Simulation summary

| compound | space group | functional | E_form [eV atom⁻¹] | expt. |
|---|---|---|---|---|
| wollastonite-type CaGeO₃ | - | r2SCAN | -2.52 | formation enthalpy = -1280 kJ/mol (298 K, thermochemical tables) |
| ordered Mg₀.₇₅Hg₀.₂₅Se | P4̄3m, no. 215 | r2SCAN+rVV10 | -1.14 | - |
| cubic NaO₃W | - | r2SCAN+U | -2.18 | - |
| CdI2-type I₂V | P3̄m1, no. 164 | r2SCAN+U+rVV10 | -0.77 | formation enthalpy = -252 kJ/mol (CdI2 type) |
| B₂BaO₈Si₂ | Pnma, no. 62 | r2SCAN | -3.00 | - |
| I₂O₅ | P2₁/c, no. 14 | r2SCAN | -0.22 | formation enthalpy = -158.07 kJ/mol (298 K) |
| CuO₄Sr | P1̄, no. 2 | r2SCAN | -1.29 | - |
| Li₈O₆Pt | R3̄, no. 148 | r2SCAN | -1.80 | - |
| Ca2NI | P63/mmc | r2SCAN | -1.38 | - |
| trirutile F₆Fe₂Li | P4₂nm, no. 102 | r2SCAN+U | -2.74 | - |
| AsB₂P | P4̄m2, no. 115 | r2SCAN | -0.28 | - |
| CuGeInSe₄ | I4̄, no. 82 | r2SCAN+rVV10 | -0.45 | - |
| As₄GeSe₇ | P3̄m1, no. 164 | r2SCAN+rVV10 | -0.11 | - |
| CaLi₂O₄Si | I4̄2m, no. 121 | r2SCAN | -2.91 | - |
| GaHo₃O₆ | Cmc2₁, no. 36 | r2SCAN | -3.51 | - |
| Ba₂NiO₆Rh | Fm3̄m, no. 225 | r2SCAN+U | -1.90 | - |